Within SevenNet-l3i5 (machine-learned potential), L21 UNi2In (+3.6% (001) biaxial strain, out-of-plane dimension fixed) is found to have an energy relative to the unstrained cell of 34.52 meV/atom and a mean in-plane stress, positive in tension of 8.297 GPa.

monoclinic C10H9NO2 in P21, No. 4 (at a pressure of 1 GPa) was studied in r2SCAN+D3(BJ), where its volume equals 8.8 Å³/atom. In the lab, C10H9NO2 (P21) at ambient pressure shows a volume of 9.85 Å³/atom (294 K, diffraction).